First-principles data

Task: estimate the AM05 result for hexagonal MgSc<sub>2</sub>C<sub>2</sub> (magnesium scandium carbide) (space group P-6m2, hexagonal) ((0001) biaxial strain, ε = -0.5%) (remark: doubtful: the gap is so narrow that the bands may be crossed or inverted).
Answer: theoretical lowest direct bandgap 0.150 eV

Task: estimate the SevenNet-l3i5+D3(BJ) (machine-learned potential) result for monoclinic Al<sub>6</sub>TeSe<sub>2</sub>S<sub>3</sub> (space group Cm, monoclinic).
Answer: mean atomic volume 24 Å³/atom

Task: estimate the GGA-PBEsol result for orthorhombic MgZnSeTe (space group Pmm2, orthorhombic) (+1.5% equibiaxial strain in (001), other strain components zero).
Answer: min. optical phonon freq. at Γ (imag. as negative) 57.98 cm-1

Q: What does r²SCAN give for trigonal HgZnS<sub>2</sub> (mercury zinc sulfide) (space group P3m1, trigonal) (1 GPa)?
A: The mean atomic volume is 22 Å³/atom.

Q: What does PBE+D3(BJ) give for rock-salt GeC (space group Fm-3m)?
A: The density of states within about 0.2 eV of the Fermi energy is 0.415 states/eV per atom, the mean Fermi velocity ⟨v<sub>F</sub>⟩ is 6.842 10⁵ m/s and the total-energy difference E − E_P63/mmc is 284.2 meV/atom.

Task: estimate the DFT-LDA result for rhombohedral Ir-Co compound IrCo (space group R-3m, rhombohedral).
Answer: unit-cell parameter a 2.612 Å, c 12.32 Å, crystal density 17.19 g/cm3, mean NN distance 2.548 Å, shortest bond length from Ir to its first coordination sphere 2.548 Å and distance from iridium to the furthest atom in its first coordination sphere 2.612 Å

Task: estimate the GGA-PBEsol result for Sn3Ge6Si (space group R3m) (+0.5% biaxial strain in the (0001) plane).
Answer: mean atomic volume 26 Å³/atom

Task: estimate the GGA-PBEsol result for orthorhombic Zr<sub>3</sub>N<sub>2</sub>O<sub>3</sub> (space group Cmc2<sub>1</sub>, orthorhombic) ((100) biaxial strain, ε = -1%).
Answer: mean atomic volume 14 Å³/atom

Task: estimate the optB88-vdW result for cubic Y<sub>4</sub>Bi<sub>3</sub>Sb (yttrium bismuth antimonide) (space group Pm-3m, cubic) (sheared by +4.5% between the [110] and [001] axes) (remark: doubtful).
Answer: strain-induced change in total energy 3.071 meV/atom

Task: estimate the rigid-ion Morse (force field) result for orthorhombic magnesium aluminate (MgAl<sub>2</sub>O<sub>4</sub>) (space group Cmcm, orthorhombic).
Answer: mean atomic volume 9 Å³/atom
In experiments on MgAl2O4 (Fd-3m), the volume is 9.42 Å³/atom (diffraction).

Task: estimate the GGA-PBE result for rhombohedral Au<sub>3</sub>AsS<sub>3</sub> (space group R3c, rhombohedral) (in the Ag<sub>3</sub>AsS<sub>3</sub> lattice).
Answer: theoretical lowest direct bandgap 1.472 eV

Q: What does r²SCAN give for monoclinic SiGe<sub>2</sub>N<sub>4</sub> (space group P2<sub>1</sub>/m, monoclinic) ((001) biaxial strain, ε = +1.5%)?
A: The unit-cell parameter a is 7.995 Å, the unit-cell parameter b is 3.065 Å, the c is 7.865 Å, the crystal density is 4.575 g/cm3, the mean NN distance is 1.783 Å and the shortest bond length from N to its first coordination sphere is 1.727 Å.